Calculations on hexagonal Ti2ZnN (P6_3/mmc) with HSE06 yield an average volume per atom of 13.0 Å³ per atom.

Calculations on orthorhombic HgZn3Se2Te2 (Pmm2) with PBEsol yield an average volume per atom of 26.6 Å³ per atom.

With HSE06, we obtain for SrV2O5 (Pmmn) an electron effective mass m* of 1.70 m₀.

Calculations on rhombohedral Ru2Cu3 (R-3m) with r2SCAN yield a compression modulus of 207 GPa.

Calculations on monoclinic Ag2Te2Se (C2/m) (-4.5% biaxial strain in the (001) plane) with r2SCAN (remark: doubtful) yield an energy relative to the unstrained structure of 17.55 meV atom⁻¹.

With PBEsol, we obtain for tetragonal SnSiO4 (P4_122) a computed bandgap of 2.63 eV.

Calculations on monoclinic SeOF2 (P2_1/m) with HSE06+D3 yield a computed smallest direct gap of 5.761 eV, a G_VRH of 4.78 GPa, a Young's modulus E in the Hill approximation of 12.39 GPa and a Poisson's ratio (Voigt–Reuss–Hill average) of 0.296.

Calculations on orthorhombic Ca2CuO3 (Immm) with PBEsol yield an average volume per atom of 12.2 Å³ per atom. In experiments on it, the volume is 12.56 Å³/atom (diffraction).

Calculations on ZrMnPd6 (P4/mmm) with PBEsol yield a polycrystalline transverse sound velocity of 2.585 km/s and a θ_D^el of 349.8 K.

With TASK, we obtain for Mg2Hg3S5 (I-4m2) an optical absorption threshold at 10 per micron of 2.907 eV, a power reflection coefficient at 589 nm of 20.48 %, an optical constant n at 589 nm of 2.623, an extinction coefficient κ (λ = 589 nm) of 0.260, an optical constant n at 193 nm of 1.851 and an extinction coefficient κ (λ = 193 nm) of 0.323.

Calculations on orthorhombic CoPt2Cu2Al (Fmm2) (at 3 GPa) with PBEsol yield a density of states within about 0.2 eV of the Fermi energy of 0.830 states/eV per atom, a spin polarisation near the Fermi level of -30.17 % and a maximum site-projected spin moment of 1.114 μB.

With PBE0, we obtain for orthorhombic Au2CdGeS4 (Pmn2_1) a computed smallest direct gap of 2.991 eV and a median optical excitation energy of 6.787 eV.